Simulation summary

CGSe in I-42m, tetragonal was studied in PBEsol, where its cell volume per atom equals 23.2 Å³/atom. Experiment gives CuGaSe2 (I-42d) a volume of 21.76 Å³/atom (293 K, diffraction).
A neutral Si vacancy (next to 3 Hf, 1 Si and 5 Ta) in Hf2Ta3Si4 in P21/c (36-atom cell, from the pure elements) was studied in GAM (remark: doubtful: it includes the strain energy of another functional's geometry), where its defect formation enthalpy ΔHf equals 4.35 eV.
Within HSE06, Nb replacing Ta (NbTa) (site 2 of 2) in Ta₂WMoO₁₁ in R3m, rhombohedral (substituted fraction x = 1/4) is found to have a computed maximum bandgap in the neighbourhood of the Fermi energy of 3.907 eV and a computed ε(lowest unoccupied) − ε(highest occupied) of 3.907 eV.
A (100) film of CaPdNiP2 (about 8 Å thick, with Sr for the outermost Ca) was studied in PBEsol, where its DOS within ~0.2 eV of EF equals 0.416 states/eV per atom.
Within r2SCAN, Pt replacing Pd (Pt_{Pd}) in VPd₁₂ in Im-3, cubic (8.33% Pt doping) is found to have a length of lattice vector a of 7.341 Å, an avg. dopant–NN distance (11 neighbors) of 2.736 Å and a change in cell volume per atom of 0.132 %.
Na substituting for Ca in Ca3TlN in Pm-3m (1 in 24) was studied in PBEsol (remark: doubtful), where its DOS within ~0.4 eV of EF equals 0.670 states/eV per atom.
Within r2SCAN, WMo₈Pt₃ in P2/m, monoclinic is found to have a DOS within ~0.4 eV of EF of 0.796 states/eV per atom.
Within PBEsol, a (100)-oriented film of YRu₂GeSi (thickness: approx. 8 Å) is found to have a length of lattice vector a of 4.166 Å, a lattice parameter b of 9.656 Å, an average nearest-neighbor distance ⟨dNN⟩ of 2.490 Å and a thickness between the outermost atoms of 6.457 Å.
Ti₄SnTe₈ in I-4m2, tetragonal was studied in PBEsol, where its DOS within ~0.4 eV of EF equals 0.645 states/eV per atom, its spin polarization near EF equals 24.67 % and its maximum local spin moment equals 0.455 Bohr magnetons.
rock salt plutonium bismuthide was studied in LDA, where its DOS within ~0.4 eV of EF equals 4.030 states/eV per atom, its spin polarization near EF equals 92.93 % and its maximum local spin moment equals 4.921 Bohr magnetons. In experiments on it, the ordered moment is 0.5 μB (for Pu).
Within r2SCAN, Ru replacing Ir (RuIr) in IrAlF₆ in R-3, rhombohedral (substituted fraction x = 1/4) is found to have a net spin magnetic moment per cell of 1 Bohr magnetons and a maximum local spin moment of 0.732 Bohr magnetons.
Ru replacing Mg (RuMg) in chalcopyrite magnesium silicon diphosphide in I-42d, tetragonal (substituted fraction x = 1/10) was studied in SOGGA, where its computed ε(lowest unoccupied) − ε(highest occupied) equals 0.175 eV.
A neutral Ca vacancy in Ca2Cu4GaSi3 in P-4m2 (30-atom cell) was studied in r2SCAN+SOC, where its DOS within ~0.4 eV of EF equals 0.402 states/eV per atom.
Within PBEsol, HfCoNiZn in F-43m is found to have a DOS within ~0.4 eV of EF of 0.698 states/eV per atom.
Within r2SCAN+D3(BJ), Sb replacing Po (SbPo) in polonium(IV) iodide in C2/c, monoclinic (substituted fraction x = 1/8) is found to have a length of lattice vector a of 13.68 Å, a lattice parameter b of 8.559 Å, a lattice parameter c of 7.396 Å, an avg. dopant–NN distance (6 neighbors) of 2.998 Å and a change in cell volume per atom of -0.816 %.
Within r2SCAN+rVV10, the (101) surface of CaNi4Sb2 in I4/mcm (13.5 Å film) is found to have a vacuum work function of 3.98 eV.